1. CoAuBi$_3$ [P2$_1$/m, monoclinic], +2% biaxial strain in the (001) plane: HSE06 lowest optical phonon at the zone centre (negative if imaginary) 27.80 cm⁻¹
2. Ni$_4$NbWAl$_6$ [C2/m, monoclinic]: PBEsol lowest optical phonon at the zone centre (negative if imaginary) 51.00 cm⁻¹
3. MnFeSe$_2$ [P$\bar{4}$m2, tetragonal]: rVV10 (remark: doubtful: the run may have ended in a false, metastable or unconverged electronic or spin state) lowest optical phonon at the zone centre (negative if imaginary) 91.90 cm⁻¹
4. LaIrZn [P$\bar{6}$m2, hexagonal], +0.8% uniaxial strain along [1-100]: PET-MAD-S 1.6 (machine-learned potential) energy relative to the unstrained cell -0.258 meV/atom, uniaxial stress, positive in tension -0.414 GPa
5. LaAuCdSb$_2$ [P3m1, trigonal]: PBEsol elastic constant C44 15.50 GPa, Poisson's ratio (Hill average) 0.317, longitudinal speed of sound in a polycrystal 3.306 km/s, transverse speed of sound in a polycrystal 1.710 km/s, elastic Debye temperature 185.9 K
6. TaRuN$_2$ [P321, trigonal]: HSE06 formation energy -0.27 eV per atom
7. Sn$_5$GeSiC$_3$ [Cm, monoclinic]: HSE06 formation energy 0.74 eV per atom
8. Li2N3Br [P4/mbm]: optB88-vdW (remark: doubtful) mean electron effective mass 0.70 electron masses
9. Sc$_2$CuAgSn$_2$S$_6$ [Cm, monoclinic]: CAM-B3LYP theoretical band gap 3.87 eV
10. AlIn$_5$SbAs$_5$ [P1, triclinic]: PBEsol volume 28.7 Å³ per atom
11. BeZn$_3$S$_2$Se$_2$ [Amm2, orthorhombic]: DD-RSH-CAM theoretical smallest direct gap 3.745 eV
12. Y$_6$WO$_{12}$ [R$\bar{3}$, rhombohedral], +1.2% uniaxial strain along [0001]: HSE06 lattice constant a 9.713 Å, lattice constant c 9.421 Å, density 5.885 g/cm³, mean distance to the nearest neighbour 2.087 Å, shortest distance from W to its first shell of neighbours 1.929 Å, longest distance from W to its first shell of neighbours 1.929 Å [observed: unstrained Y6WO12 (Fm-3m): density = 6000 kg/m³; unstrained Y6WO12 (R-3): a = 9.755, c = 9.313 Å (powder X-ray diffraction)]
13. Pd$_7$In [I4/mmm, tetragonal]: PBEsol (remark: without LO-TO splitting) highest zone-center phonon frequency 218 cm⁻¹
14. Ge$_3$S$_2$Se$_2$Te$_2$ [P3m1, trigonal]: LDA+SOC (remark: doubtful: it includes the strain energy of another functional's geometry) formation energy -0.13 eV per atom
15. Au$_5$SiP [P4/mmm, tetragonal]: HSEsol theoretical band gap 0.00 eV
16. Ba2Cu2STeSe [Cm], +1% biaxial strain in the (001) plane: TASK theoretical band gap 1.82 eV
17. ordered Hf$_{1.5}$Zr$_{0.5}$Ge$_{0.5}$Si$_{0.5}$ [C2, monoclinic]: PBEsol volume 18.6 Å³ per atom
18. ilmenite-type ZnTiO3 [R-3]: TASK theoretical band gap 3.86 eV [observed: band gap = 3.06 eV]
19. PdNi$_2$Ga [P4/mmm, tetragonal], +0.8% biaxial strain in the (110) plane: HSEsol theoretical band gap 0.00 eV
20. Ca2RhNiGe2 [P-4m2]: MS-B86bl (remark: doubtful: it relaxed to a cell whose proportions differ from the given one's by over 8%) density of states within about 0.2 eV of the Fermi level 0.717 states/eV per atom
21. ScTa$_2$Al$_4$ [I4/mmm, tetragonal]: SevenNet-0 (machine-learned potential) lowest optical phonon at the zone centre (negative if imaginary) 36.23 cm⁻¹
22. ordered In$_{0.75}$Ga$_{0.25}$N [I$\bar{4}$2m, tetragonal]: SOGGA11 theoretical band gap 0.17 eV
23. WNi$_2$ [P6/mmm, hexagonal]: HSE06 lowest optical phonon at the zone centre (negative if imaginary) 69.48 cm⁻¹
24. AgAlTe$_2$ [P$\bar{4}$m2, tetragonal]: SG4 elastic Debye temperature 180.8 K
25. BeInAlSe$_2$S$_2$ [C2, monoclinic]: r2SCAN density 3.916 g/cm³, mean distance to the nearest neighbour 2.233 Å, lattice constant a 7.694 Å, lattice constant b 10.38 Å, lattice constant c 5.501 Å, β of the conventional cell 134.0 °
26. Cd5S2SeTe2 [I-4m2]: Stillinger-Weber (force field) (remark: without LO-TO splitting) highest zone-center phonon frequency 363 cm⁻¹
27. MgZnIn [F-43m], on the lattice of MgAuIn: PBEsol (remark: without LO-TO splitting) highest zone-center phonon frequency 193 cm⁻¹
28. Fr$_2$Cs$_3$HBr$_4$ [Cm, monoclinic]: PET-MAD-S 1.6 (machine-learned potential) formation energy -1.68 eV per atom
29. β-PdCu, -1.5% biaxial strain in the (111) plane: r2SCAN theoretical band gap 0.00 eV [observed: unstrained PdCu (Pm-3m): band gap = 0 eV (metallic, no gap)]
30. ordered IrGa$_{0.5}$Al$_{0.5}$ [P4/mmm, tetragonal]: vdW-DF-cx density of states within about 0.2 eV of the Fermi level 0.408 states/eV per atom, mean Fermi velocity 3.390 10⁵ m/s
31. Ta$_5$TiCN$_5$ [P3m1, trigonal]: PBEsol lowest optical phonon at the zone centre (negative if imaginary) 64.68 cm⁻¹, resistivity from phonons at 300 K (in the basal plane) 16.96 μΩ cm, resistivity from phonons at 300 K (along c) 203.5 μΩ cm, electron-phonon coupling constant λ 0.296, electrons' mean free path at 300 K 7.660 nm
32. rock-salt SrO [Fm$\bar{3}$m, cubic], -1.2% biaxial strain in the (110) plane: r2SCAN (remark: without LO-TO splitting) highest zone-center phonon frequency 243 cm⁻¹ [observed: unstrained SrO (Fm-3m): highest zone-centre phonon = 224 cm⁻¹]